Computed values

Task: estimate the DFT-PBEsol result for Na₄CuPdF₈ in P1̄.
Answer: theoretical Eg 0.39 eV

Task: estimate the DFT (LDA) result for ordered Ga₀.₅Al₀.₅As₀.₅Sb₀.₅ in R3m (-2% uniaxial deformation along [0001]).
Answer: theoretical Eg 0.47 eV

Task: estimate the LDA (VWN) result for CoNiCu₂ in Cmmm.
Answer: theoretical Eg 0.00 eV

Task: estimate the DFT-PBEsol result for SnSi₂CGe₂ in Imm2 ((001)-plane biaxial strain: +2.4%).
Answer: theoretical Eg 0.00 eV

Q: What does SCAN give for LiScS₂ in R3̄m?
A: The theoretical Eg is 1.94 eV.

Q: What does DFT-PBE give for Mg₂Cd₂Zn₃O₇ in R3m ((0001)-plane biaxial strain: -2.4%) (remark: doubtful: the gap is so narrow that the bands may be crossed or inverted)?
A: The theoretical Eg is 0.02 eV.

Task: estimate the HSE06@PBE result for CsSbP₂O₈ in P3̄ (under uniaxial strain of +1.6% in the [0001] direction, other dimensions fixed).
Answer: theoretical Eg 5.08 eV

Task: estimate the DFT-HSE06 result for H₄MnO₂Br₂ in C2/m (+1% uniaxial deformation along [010]) (remark: not the ground state).
Answer: theoretical Eg 4.49 eV

Q: What does rev-vdW-DF2 give for cubic double perovskite Ba₂YNbO₆?
A: The theoretical Eg is 2.91 eV.
In experiments on Ba2YNbO6 (Fm-3m), the band gap is 3.8 eV (powder, diffuse reflectance).

Task: estimate the PBEsol+D3(BJ) result for stishovite (SiO₂).
Answer: theoretical Eg 5.10 eV
Experimentally, SiO2 (P42/mnm) has an optical gap of 8.75 eV (single crystal, 290 K, optical absorption threshold).

Task: estimate the GW (G0W0 from PBE) result for NaLaZr₂O₆ in P4/mmm (external pressure of 6 GPa).
Answer: theoretical Eg 4.59 eV

Q: What does DFT-PBE give for Ga2PAs in P3m1?
A: The theoretical Eg is 0.70 eV.
When Ga2PAs (alloy, F-43m) is measured, the band gap is 2.0 eV (300 K).

Task: estimate the DFT-PBE result for SnPbSi₆ in P4̄2m.
Answer: theoretical Eg 0.00 eV

Task: estimate the DFT (LDA) result for TiTaSi₄ in Amm2 (under biaxial strain of +1.5% in the (001) plane, other dimensions fixed).
Answer: theoretical Eg 0.00 eV

Q: What does HSE06@PBE give for B2NP in R3m?
A: The theoretical Eg is 1.17 eV.

Task: estimate the GFN1-xTB (tight binding) result for GeC in R-3m.
Answer: theoretical Eg 1.33 eV

Q: What does r2SCANh give for ordered Si₀.₆₂₅Ge₀.₃₇₅ in P4̄3m (under uniaxial strain of -2.25% in the [110] direction, other dimensions fixed)?
A: The theoretical Eg is 0.92 eV.

Q: What does PBEsol0 give for AgAlCl₄ in P4̄2c?
A: The theoretical Eg is 5.69 eV.

Q: What does DFT (LDA) give for K₃P in P6₃/mmc?
A: The theoretical Eg is 0.33 eV.

Task: estimate the DFT-PBEsol result for VCoNiSi₃ in R3m (+2.4% uniaxial deformation along [0001]).
Answer: theoretical Eg 0.00 eV

Q: What does HSE06@PBE give for Ga₂AlBN₄ in P3m1 (external pressure of 4 GPa)?
A: The theoretical Eg is 4.55 eV.

Task: estimate the GW (G0W0 from PBE) result for wurtzite GaN in P63mc.
Answer: theoretical Eg 2.80 eV
When it is measured, the band gap is 3.4 eV (bulk).

Task: estimate the DFT-PBE result for low kalsilite (KAlSiO₄).
Answer: theoretical Eg 4.50 eV

Q: What does SCAN give for HfSiC2 in P3m1 (on the lattice of GeSiC2)?
A: The theoretical Eg is 0.00 eV.

Task: estimate the DFT (LDA) result for ordered K₀.₅Li₀.₅BiO₃ in R32 (under uniaxial strain of -3% in the [11̄00] direction, other dimensions fixed) (remark: doubtful: the gap is so narrow that the bands may be crossed or inverted).
Answer: theoretical Eg 0.14 eV

Q: What does r2SCAN+D4 give for LiF in Fm3̄m?
A: The theoretical Eg is 10.69 eV.
Measurements on it find an optical gap of 12.6 eV (lowest exciton).

Task: estimate the HSE06@PBE result for Hf₂ZrS₆ in C2/m ((001)-plane biaxial strain: -1%).
Answer: theoretical Eg 1.60 eV

Q: What does WC give for TiNb₂N₃ in P4/mmm (+3.38% shear, axes [110] and [001])?
A: The theoretical Eg is 0.00 eV.

Task: estimate the GW (G0W0 from PBEsol) result for ordered Ge₀.₂₅Si₀.₇₅ in P4̄m2 (under biaxial strain of +3% in the (100) plane, other dimensions fixed).
Answer: theoretical Eg 0.68 eV

Q: What does DFT-HSE06 give for diamond-cubic Ge in Fd-3m (at 1.5 GPa)?
A: The theoretical Eg is 0.86 eV.

Q: What does DFT-HSE06 give for ZnP₄ in P2₁/c (at the lattice parameters of CdP₄)?
A: The theoretical Eg is 1.25 eV.

Task: estimate the B3PW91 result for ordered Cd₀.₇₅Hg₀.₂₅S₀.₇₅Se₀.₂₅ in Pm.
Answer: theoretical Eg 1.61 eV